compound; space group; system; measured; functional; remark; result
Mg2Lu; P6_3/mmc, hexagonal; -; -; GGA-PBEsol; -; mean density of states in a window of roughly ±0.2 eV centred on EF 0.917 states/eV per atom
InGaSSe; P-6m2, hexagonal; P = 4 GPa; -; MACE-MPA-0+D3(BJ) (machine-learned potential); without LO-TO splitting; highest-frequency Γ mode without LO–TO splitting 327 cm⁻¹
silicon(IV) oxide (SiO2); P6_322, hexagonal; +2.4% biaxial (10-10) strain at constant perpendicular cell length; unstrained SiO2 (phase not stated): band gap = 9.0 eV (indirect); HSE06@PBE; -; computed band gap Eg 7.12 eV
FeCoF4; Cmmm; -; -; r2SCAN meta-GGA; doubtful: it includes the strain energy of another functional's geometry; heat of formation -2.32 eV per atom
Al4SeS3; P3m1, trigonal; -; -; PBE+D3(BJ); -; heat of formation -0.85 eV per atom
iron monoboride (FeB); Pnma, orthorhombic; -1.5% biaxial (001) strain at constant perpendicular cell length; -; GGA-PBEsol; -; "nearest-neighbor distance averaged over all atoms 1.933 Å; shortest B–X distance (X in the first shell) 1.777 Å; maximum first-shell B–neighbour separation r_max 1.777 Å"
Y2Sc3AlN6; C2/m, monoclinic; -; -; DFT-LDA; -; heat of formation -2.07 eV per atom
Hf3Zr3TiN7; I4mm, tetragonal; -1.2% biaxial strain parallel to (100); -; GGA-PBE; -; "c 31.28 Å; D_calc 9.903 g/cm^3; nearest-neighbor distance averaged over all atoms 2.205 Å; shortest Zr–X distance (X in the first shell) 2.155 Å; maximum first-shell Zr–neighbour separation r_max 2.308 Å; strain along the (100) plane normal 0.802 %"
scandium sesquioxide (Sc2O3); R3m, rhombohedral; -; Sc2O3 (Ia-3): volume = 11.96 Å³/atom (diffraction); PET-OMat-S+D3(BJ) (machine-learned potential); -; atomic volume 12.3 Å3/atom
Fe2PtNi; P4mm, tetragonal; +3% strain along [001], no Poisson relaxation; -; MACE-MPA-0 (machine-learned potential); -; "strain energy per atom 11.46 meV per atom; σ (uniaxial, tension positive) 8.953 GPa"
NiAs-type titanium monoarsenide; P6_3/mmc, hexagonal; -; -; MS2; -; atomic volume 17.3 Å3/atom
Fe2CoNi; Pmm2, orthorhombic; constrained to the Fe2PdNi lattice; -; GGA-PBEsol; -; "mean density of states in a window of roughly ±0.2 eV centred on EF 0.940 states/eV per atom; mean Fermi speed 2.618 10⁵ m/s; spin polarization near EF -66.74 %; largest local magnetic moment (spin contribution) 2.787 μ_B"
NbZrO4; P-4m2, tetragonal; +2.4% biaxial strain parallel to (001); -; SevenNet-0 (machine-learned potential); -; atomic volume 11.8 Å3/atom
α-lithium aluminium oxide; R-3m, rhombohedral; under uniaxial strain of +2.4% in the [1-100] direction; -; GW (G₀W₀@PBE); -; computed min. direct gap 8.627 eV
NiCu2; I4/mmm, tetragonal; -; -; r2SCAN meta-GGA; without LO-TO splitting; highest-frequency Γ mode without LO–TO splitting 257 cm⁻¹
PdCuAl4; P4/mmm; -; -; GGA-PBE; -; mean density of states in a window of roughly ±0.2 eV centred on EF 0.344 states/eV per atom
NiAs-type nickel monotelluride; -; +1% biaxial strain parallel to (0001); -; PW91; without LO-TO splitting; highest-frequency Γ mode without LO–TO splitting 184 cm⁻¹
trinickel tellurate (Ni3TeO6); R3, rhombohedral; -1% biaxial strain parallel to (0001); Ni3TeO6 (R3): optical gap = 2.6 eV (roughly, the onset of strong interband transitions, at 4.2 and 300 K, from optical transmittance, on a single crystal); GGA-PBEsol; -; computed band gap Eg 0.22 eV
YScInN3; P3m1, trigonal; -; -; r2SCAN+rVV10; -; "Hill shear modulus 113.2 GPa; E_Hill 283.4 GPa; second-order elastic constant C11 367.0 GPa; second-order elastic constant C12 113.6 GPa; second-order elastic constant C13 97.22 GPa"
HfZr2VN4; Pmm2, orthorhombic; -; -; GGA-PBEsol; -; atomic volume 11.0 Å3/atom
CoNiGeSi; Pmm2, orthorhombic; +2.4% strain along [001], no Poisson relaxation; -; PET-OMat-S (machine-learned potential); doubtful: it relaxed to a cell whose proportions differ from the given one's by over 8%; "strain energy per atom 6.547 meV per atom; σ (uniaxial, tension positive) 6.961 GPa"
CuInSn; Cm, monoclinic; -; -; GGA-PBEsol; -; "lattice constant a 6.146 Å; b-axis lattice constant 3.334 Å; c 6.072 Å; D_calc 7.932 g/cm^3; nearest-neighbor distance averaged over all atoms 2.667 Å; ∠(a, c) of the conventional cell 91.55 degrees"
PtSiCSn; P3m1, trigonal; P = 12 GPa; -; GGA-PBE; -; "lattice constant a 3.184 Å; c 13.90 Å; D_calc 9.631 g/cm^3; nearest-neighbor distance averaged over all atoms 2.102 Å"
diindium trioxide (In2O3); Pnma, orthorhombic; -; In2O3 (Ia-3): band gap = 2.6 eV; HSE06@PBE; -; computed band gap Eg 1.54 eV
RuCoGa2; P4/mmm, tetragonal; P = 6 GPa; -; DFT-LDA; -; atomic volume 11.9 Å3/atom
MgIr2Al; Fm-3m, cubic; -; -; MACE-MPA-0 (machine-learned potential); without LO-TO splitting; highest-frequency Γ mode without LO–TO splitting 336 cm⁻¹
SiGe; P3m1, trigonal; under uniaxial strain of +2% in the [0001] direction; -; GFN1-xTB (tight binding); -; computed min. direct gap 0.601 eV
MgZnO2; R-3m, rhombohedral; -; -; rigid-ion Morse (force field); -; atomic volume 9.3 Å3/atom
cubic perovskite lanthanum aluminium oxide; -; under uniaxial strain of +1% in the [001] direction; -; WC; -; "strain energy per atom 0.933 meV per atom; σ (uniaxial, tension positive) 2.812 GPa"
W4S7Se; P3m1, trigonal; +0.5% biaxial strain parallel to (0001); -; GFN1-xTB (tight binding); -; atomic volume 17.4 Å3/atom
Sn3S4Se2; P-3m1, trigonal; -0.75% biaxial strain parallel to (0001); -; PBE+D3(BJ); -; atomic volume 23.2 Å3/atom
Sr2TiNbO6; I4/m, tetragonal; +3% biaxial strain parallel to (001); -; GGA-PBEsol; -; strain along the (001) plane normal -1.637 %